Computed values

compound & symmetry & case & functional & cell volume per atom [Å3/atom] & expt. \\
\hline
zinc-blende BeTe & - & - & LDA & 21.4 & - \\
NbAs2 & C2/m & - & LDA & 17.4 & volume 18.01 Å³/atom (295 K, diffraction) \\
Pt & Fm-3m & - & EAM (force field) & 15.7 & volume 15.09 Å³/atom (diffraction) \\
diamond cubic Sn & - & uniaxial [111] strain of +2% & GFN1-xTB (tight binding) & 34.7 & unstrained Sn (Fd-3m): volume 34.19 Å³/atom (diffraction) \\
θ-TaN & P-6m2 & - & PET-OMat-S (machine-learned potential) & 11.0 & volume 10.78 Å³/atom (diffraction) \\
NbIr2Al & P4/mmm & - & PET-OMAD-S (machine-learned potential) & 14.5 & - \\
CaF2 & Fm-3m & at 4 GPa & PBEsol & 12.8 & CaF2 (Fm-3m) at ambient pressure: volume 13.58 Å³/atom (diffraction) \\
cubic ZrPtGe & F$\bar{4}$3m & 3 GPa & SCAN & 18.7 & ZrPtGe (Pnma) at ambient pressure: volume 16.91 Å³/atom (295 K, diffraction) \\
antifluorite Mg$_{2}$Ge & - & - & LDA & 21.3 & - \\
rock-salt NbC & Fm-3m & at 1.5 GPa & MEAM (force field) & 11.8 & NbC (Fm-3m) at ambient pressure: volume 11.16 Å³/atom (diffraction) \\
rock-salt LaP & Fm-3m & - & PET-OMAD-S (machine-learned potential) & 26.9 & volume 27.18 Å³/atom (diffraction) \\
ZrTi2TaN4 & P4mm & - & PBE & 10.6 & - \\